DFT results

- Ga₄Al₂N₅Sb [Cm]: BLYP (remark: doubtful: it includes the strain energy of another functional's geometry) formation energy -0.44 eV/atom
- Ti2NbSe3Te3 [P3m1], on the lattice of Hf2NbSe3Te3: rev-vdW-DF2 density of states within about 0.2 eV of the Fermi level 0.636 states/eV per atom
- Ir₃NiSi₂ [Fmmm]: r²SCAN-L (remark: doubtful: it includes the strain energy of another functional's geometry) formation energy -0.46 eV/atom
- AlBP₂ [R3m]: DFT-PBEsol elastic constant C33 280.9 GPa, elastic constant C44 49.61 GPa, Poisson's ratio (Hill average) 0.248, Vickers hardness (empirical estimate) 10.00 GPa, longitudinal speed of sound in a polycrystal 8.683 km/s, transverse speed of sound in a polycrystal 5.026 km/s
- Cu₃Ga [Pm3̄m]: DFT-r2SCAN elastic constant C44 82.83 GPa, Poisson's ratio (Hill average) 0.354, longitudinal speed of sound in a polycrystal 4.888 km/s, transverse speed of sound in a polycrystal 2.323 km/s, elastic Debye temperature 338.5 K
- Ti2MnIr2PdAl2 [P-4m2]: DFT (LDA) (remark: doubtful: it includes the strain energy of another functional's geometry) formation energy -0.88 eV/atom
- Mn2CoPd9 [I4/mmm], I4/mmm order with 56% unlike pairs: DFT-PBEsol density 11.04 g/cm³, mean distance to the nearest neighbour 2.689 Å, lattice constant a 5.416 Å, lattice constant c 23.10 Å
- C₅H₁₄ClN₃ [P2₁/c], pressure: 6 GPa: HSE06+D3 lattice constant a 6.545 Å, lattice constant b 11.56 Å, lattice constant c 9.398 Å, density 1.600 g/cm³, mean distance to the nearest neighbour 1.150 Å, shortest distance from Cl to its first shell of neighbours 2.047 Å [experimental value: C5H14ClN3 (P21/c): a = 6.969 Å (120 K, X-ray diffraction, on the paper's own axes)]
- HfMnPtRh [F4̄3m]: DFT-PBEsol density of states within about 0.2 eV of the Fermi level 0.783 states/eV per atom, mean Fermi velocity 4.562 10⁵ m/s, spin polarisation near the Fermi level -19.01 %, largest spin moment on one atom 3.782 μB
- CsBaBi [P4/nmm], at 3 GPa: DFT-r2SCAN elastic Debye temperature 76.56 K
- ZrRuCoGa [P-42m]: DFT-PBEsol density 9.351 g/cm³, mean distance to the nearest neighbour 2.632 Å, lattice constant a 6.127 Å, lattice constant c 6.072 Å
- Li2GeTe3 [Imm2]: DFT-HSE06 computed band gap 0.62 eV
- Mn₂PtAl₃ [Pmmm], two-up, two-down spin sequence: DFT-HSE06 magnetic moment 0.00 μB/atom
- LaCoZn₆ [P4/mmm]: PET-OMat-S (machine-learned potential) (remark: not the ground state; without LO-TO splitting) highest zone-center phonon 215 cm-1
- Al₃P₂As [Immm]: SevenNet-l3i5 (machine-learned potential) formation energy -0.31 eV/atom
- H-type La₂Si₂O₇, uniaxial [010] strain of -1.5%: DFT-r2SCAN energy relative to the unstrained cell 1.468 meV/atom, uniaxial stress, positive in tension -2.403 GPa